A S atom occupying a Te lattice site (STe) in Pd7MgAs2Te2 (I4/mmm, #139) (substituted fraction x = 1/4) was studied in r2SCAN, where its lattice constant a equals 3.909 Å, its lattice constant c equals 29.30 Å, its mean distance from the doped site to its 5 nearest neighbours equals 2.719 Å and its change in volume per atom equals -1.917 %.
Within LAK, Sn2Ru (I4/mcm, #140) is found to have a density of states within about 0.4 eV of the Fermi level of 0.593 states/eV per atom.
A (10-10)-oriented surface of Al5Co (P-3m1, #164) (film thickness 4.9 Å) was studied in LDA+SOC, where its work function equals 4.39 eV.
CuSr2 (I4/mcm, #140) was studied in N12 (remark: doubtful: it includes the strain energy of another functional's geometry), where its formation energy equals 0.11 eV per atom.
Within r²SCAN+D3(BJ)-ATM, a (0 1 0)-oriented surface of AlVO3 (P21/m, #11) (film thickness 12.2 Å) (remark: not the ground state; doubtful: it includes the strain energy of another functional's geometry) is found to have a surface energy of 1.70 J/m².
Within r2SCAN, a neutral Cd-site vacancy (VCd) (site 5 of 6) in ordered CdS0.875Se0.125 (Pmm2, #25) (supercell of 32 atoms) is found to have a mean outward shift of the defect site's first shell of neighbours of -0.161 Å and a largest shift of a host atom of 0.233 Å.
Within vdW-DF, zircon-type scandium vanadate (I41/amd, #141) is found to have a theoretical widest gap near the Fermi level of 2.658 eV and a theoretical gap between filled and empty levels of 2.658 eV. Measurements on it find an optical gap of 3.49 eV (77 K, lowest band of the luminescence excitation spectrum).
Within vdW-DF-cx, Al3AuLa3Si2 (P-62m, #189) is found to have a density of states within about 0.4 eV of the Fermi level of 0.479 states/eV per atom.